Simulation summary

Calculations on chalcopyrite CuBS₂ (ε_biax = +2.4% in the (001) plane, all other strains zero) with DFT (PBEsol) yield a theoretical minimum direct band gap of 1.600 eV. In the lab, unstrained CuBS2 (I-42d) shows a band gap of 3.61 eV (powder, UV-Vis diffuse reflectance).